Calculated properties

Within DFT (r2SCAN), Ga4Al2NSb5 (Pm) is found to have an atomic volume of 26 Å3/atom. Rb2Si3Te5 (C2/m) was studied in DFT-PBEsol, where its atomic volume equals 34 Å3/atom. Within DFT (r2SCAN), trigonal Cd2Mg6S5Te3 (P3m1, No. 156) (biaxially strained by +1% in the (0001) plane) is found to have an atomic volume of 27 Å3/atom. Within DFT (r2SCAN), tetragonal Ag3MnTi4 (P4/mmm, No. 123) is found to have an atomic volume of 16 Å3/atom. monoclinic Ag2Al5Cu3 (Cm, No. 8) (biaxially strained by -0.8% in the (100) plane) was studied in DFT (r2SCAN), where its atomic volume equals 15 Å3/atom. tetragonal GeNa2Te4Zn (I-4, No. 82) was studied in PET-OMat-S (machine-learned potential), where its atomic volume equals 35 Å3/atom. Within MACE-MPA-0 (machine-learned potential), tetragonal As2HfTi2Zr (I4mm, No. 107) is found to have an atomic volume of 17 Å3/atom. Within hybrid DFT (HSE06), orthorhombic Al3As3InP (Pmm2, No. 25) (uniaxial strain ε = -0.8% along [001]) is found to have an atomic volume of 23 Å3/atom. Within DFT (r2SCAN), tetragonal Cu3PS4 (I-42m, No. 121) is found to have an atomic volume of 17 Å3/atom. In the lab, Cu3PS4 (Pmn21) shows a volume of 17.52 Å³/atom (diffraction). Within DFT (LDA), trigonal As2Ca2Sr (P-3m1, No. 164) is found to have an atomic volume of 29 Å3/atom. Within rev-vdW-DF2, tetragonal BiOPS2 (P4/nmm, No. 129) is found to have an atomic volume of 18 Å3/atom. Within DFT (LDA), orthorhombic Cu2S2Se2SnZn (Fmm2, No. 42) is found to have an atomic volume of 21 Å3/atom.